Within HSE06, MgAg2SnS4 (P-42m) (-2% biaxial strain in the (001) plane) is found to have a lattice constant a of 5.549 angstrom, a unit-cell parameter c of 6.163 angstrom, a volumetric mass density of 4.261 g/cm³, a mean NN distance of 2.452 angstrom, a shortest S–X distance (X in the first shell) of 2.407 angstrom and a longest S–neighbour distance in the first coordination sphere of 2.566 angstrom.

Within PBEsol, Ca2 La1 Nb1 O6 (R3) ((0001) in-plane biaxial strain of +2%) is found to have a strain energy E<sub>s</sub> of 8.461 meV per atom and a direction-averaged in-plane stress σ<sub>ip</sub> (positive for tension) of 4.730 GPa.

In3 Rh1 Sc3 Si2 (P-62m) was studied in AM05, where its cell volume per atom equals 18.9 A^3/atom.

Within r²SCAN, CaSn3Se4 (Pm-3m) is found to have a Debye characteristic temperature from elastic data of 256.0 K.

Bi2 Cs1 F7 (Cmmm) (at a pressure of 7.5 GPa) was studied in r²SCAN, where its calculated electronic band gap equals 4.22 eV.

Within LDA, Cd3 S1 Te2 (P6<sub>3</sub>mc) (remark: doubtful: the gap is so narrow that the bands may be crossed or inverted) is found to have a calculated electronic band gap of 0.06 eV.

Within PBEsol, PtS (P42/m) (+1.5% biaxial strain in the (001) plane) (remark: without LO-TO splitting) is found to have a top zone-centre optical mode of 444 cm⁻¹.

Within CHGNet 0.3.0 (machine-learned potential), Ca2FeAgO6 (R-3) is found to have a lowest optical phonon frequency at Γ (imaginary shown as negative) of 26.33 cm⁻¹.

Co1 La2 Ni1 Rh2 (C2/m) was studied in PBEsol, where its lowest optical phonon frequency at Γ (imaginary shown as negative) equals 86.70 cm⁻¹.

Within HSE06, In2 S5 Se1 Y2 (P1) (remark: doubtful: it includes the strain energy of another functional's geometry) is found to have an E<sub>mix</sub> (ref. YInSe<sub>3</sub> and YInS<sub>3</sub>, both R3c) of 3.321 meV per atom.

Within vdW-DF-C09, Ca2 Ir1 La2 (P4/mmm) is found to have a cell volume per atom of 35.2 A^3/atom.

Within LDA, Ca1 O1 (remark: without LO-TO splitting) is found to have a top zone-centre optical mode of 291 cm⁻¹. As measured, Ca1 O1 (Fm-3m) has a highest zone-centre phonon of 311 cm⁻¹.